Computed values

## AlBN₂ in P6̄m2, hexagonal
DFT-LDA results
energy of formation: -0.76 eV per atom

## Sr₂PbTiO₆ in P4/mmm, tetragonal
AM05 results
volume: 13.7 Å³ per atom

## ReFe9 in P-6m2
GGA-PBEsol results
calculated band gap: 0.00 eV

## AlN, -2.4% biaxial strain in the (0001) plane
PW91 results
calculated band gap: 4.73 eV
expt.: unstrained AlN (2H, P63mc): band gap = 6.2 eV (300 K)

## MgMn2O4 in Fddd
MACE-MPA-0 (machine-learned potential) results
remark: doubtful
bulk modulus: 134 GPa
expt.: MgMn2O4 (tetragonal spinel, I41/amd): bulk modulus = 156 GPa (high-pressure synchrotron powder XRD)

## Co₃NiSi₈ in Pmmm, orthorhombic, +1.5% uniaxial strain along [100]
GGA-PBE results
lattice constant a: 3.850 Å
lattice constant b: 5.319 Å
lattice constant c: 7.598 Å
density: 4.911 g/cm³
mean distance to the nearest neighbour: 2.313 Å
shortest distance from Ni to its first shell of neighbours: 2.342 Å

## Al₁₃Os₄ in C2/m, monoclinic, +1.5% uniaxial strain along [100], other dimensions held
GGA-PBE results
mean distance to the nearest neighbour: 2.578 Å
shortest distance from Al to its first shell of neighbours: 2.511 Å
longest distance from Al to its first shell of neighbours: 3.360 Å

## ZrTi₂O₆ in C2, monoclinic
GGA-PBEsol results
remark: without LO-TO splitting
top optical phonon: 956 cm⁻¹

## SiC in Cm
r²SCAN+D3(BJ) results
calculated band gap: 2.44 eV
expt.: SiC (4H, P63mc): band gap = 3.27 eV

## delafossite PtCoO₂
revPBE results
remark: doubtful
density of states within about 0.2 eV of the Fermi level: 0.146 states/eV per atom

## NbP in P-6m2
GGA-PBEsol results
density of states within about 0.2 eV of the Fermi level: 0.254 states/eV per atom
mean Fermi velocity: 3.132 10⁵ m/s

## MnPtGa in P6₃/mmc, hexagonal, -0.8% biaxial strain in the (0001) plane
DFT-LDA results
volume: 13.6 Å³ per atom
expt.: unstrained MnPtGa (P63/mmc): volume = 15.08 Å³/atom (diffraction)

## Ge3Sc2Se3Te3 in C2/m
GGA-PBE results
energy of formation: -0.64 eV per atom

## Hf4Ni3P8 in P-4m2
GGA-PBE results
volume: 14.9 Å³ per atom

## FePd₃ in Pmmm, orthorhombic
PET-OMat-S (machine-learned potential) results
shear modulus (Hill average): 54.54 GPa
Young's modulus (Hill average): 143.9 GPa
Poisson's ratio (Hill average): 0.320
longitudinal speed of sound in a polycrystal: 4.400 km/s
transverse speed of sound in a polycrystal: 2.265 km/s
elastic Debye temperature: 308.6 K

## K₂NaAlAs₂ in Ibam, orthorhombic
MACE-MPA-0 (machine-learned potential) results
volume: 27.4 Å³ per atom

## ScZnAlO₄ in R3m, rhombohedral
DFT-LDA results
lattice constant a: 3.189 Å
lattice constant c: 25.04 Å
density: 4.549 g/cm³
mean distance to the nearest neighbour: 1.908 Å

## MnCoNi₂ in Pmmm, orthorhombic, +0.5% uniaxial strain along [001]
GGA-PBEsol results
lattice constant a: 2.463 Å
lattice constant b: 3.495 Å
lattice constant c: 4.965 Å
density: 8.986 g/cm³
mean distance to the nearest neighbour: 2.445 Å
shortest distance from Co to its first shell of neighbours: 2.458 Å

## LiLaSnP₂ in Pmmm, orthorhombic
GGA-PBEsol results
energy of formation: -0.79 eV per atom

## ZrRu₆Si₆ in P6/mmm, hexagonal
r²SCAN results
volume: 14.4 Å³ per atom

## GaAl₃As₃Sb in Ima2, orthorhombic
PET-OMat-S (machine-learned potential) results
longitudinal speed of sound in a polycrystal: 5.099 km/s
transverse speed of sound in a polycrystal: 2.955 km/s
elastic Debye temperature: 333.0 K

## PbCdSSe in P4/mmm, tetragonal
r²SCAN results
energy of formation: -0.63 eV per atom

## SrCaCu2O4 in P4/mmm, -0.5% biaxial strain in the (001) plane
GGA-PBEsol results
volume: 12.1 Å³ per atom

## Zn₂GaIn₃O₈ in R3̄m, rhombohedral, +2.4% biaxial strain in the (0001) plane
r²SCAN results
calculated band gap: 1.82 eV